ordered TiSi0.5Ge0.5 in Pmma by SCAN -> volume 17 Å³/atom
C2NbSi in P63mc by DFT-PBE -> volume 12 Å³/atom
Co2In9K in P6/mmm by vdW-DF -> volume 26 Å³/atom; vs experimental value: volume = 23.63 Å³/atom (293 K, diffraction)
GaNaO4Si in I212121, external pressure of 3 GPa by PET-MAD-S 1.6 (machine-learned potential) -> volume 11 Å³/atom
AlAsIn2P2 in Cm, -1% strain applied along the [010] axis by PET-MAD-S 1.6+D3(BJ) (machine-learned potential) -> volume 24 Å³/atom
CrPtTe4 in P2/m, external pressure of 8 GPa by rev-vdW-DF2 -> volume 23 Å³/atom
O3PbZr in Amm2, biaxially strained by -1.2% in the (001) plane by PET-MAD-S 1.6 (machine-learned potential) -> volume 14 Å³/atom; vs experimental value: unstrained O3PbZr (Amm2): volume = 14.36 Å³/atom (diffraction)
Al2NP in R3m, -0.75% strain applied along the [0001] axis by PET-OMat-S+D3(BJ) (machine-learned potential) -> volume 15 Å³/atom